DFT results

At the r²SCAN level, USi2 (space group I4_1/amd) shows an average volume per atom of 18.7 Å³ per atom. In experiments on USi2 (I41/amd), the volume is 18.14 Å³/atom (diffraction).
According to r²SCAN, NiCoSe2O6 (space group P2_1/c) has an average volume per atom of 11.1 Å³ per atom.
At the r²SCAN+rVV10 level, Tl2TiB2O6 (space group R-3) shows a ΔH_f of -2.36 eV/atom.
According to G0W0 with spin-orbit coupling, ScTl2RbF6 (space group Fm-3m) has a calculated bandgap of 7.38 eV.
According to PBE, In5Ag7Tm4 (space group P-43m) has a ρ of 9.73 g/cm3, an energy relative to competing phases of 24 meV/atom and a density of states at the Fermi level of 0.27 per eV per atom.
At the HSE06 level, Cu2SO4 (space group Fddd) shows a calculated direct gap E_g^dir of 3.05 eV.
At the DD-r²SCANH with spin-orbit coupling level, TiPbSr2O6 (space group P2_1/c) shows a bandgap difference (lowest direct − fundamental, DD-r2SCANH) of 0.22 eV.
According to PBE, VTiS2 (space group P-3m1) has a bulk modulus of 118 GPa.
According to r²SCAN, AuTcKH9 (space group Imm2) has a net spin moment of 0.00 μB/atom.
At the r²SCAN+rVV10 level, NiSeS (space group Pc) shows an average volume per atom of 17.6 Å³ per atom.
According to r²SCAN+rVV10, Th2Y2Ca3Te10 (space group P-3m1) (spin-paired calculation) has a ΔH_f of -1.63 eV/atom.
At the r²SCAN level, Mn2SiO4 (space group Pc) shows an energy change from FM to the most stable non-FM ordering of -127 meV per magnetic atom.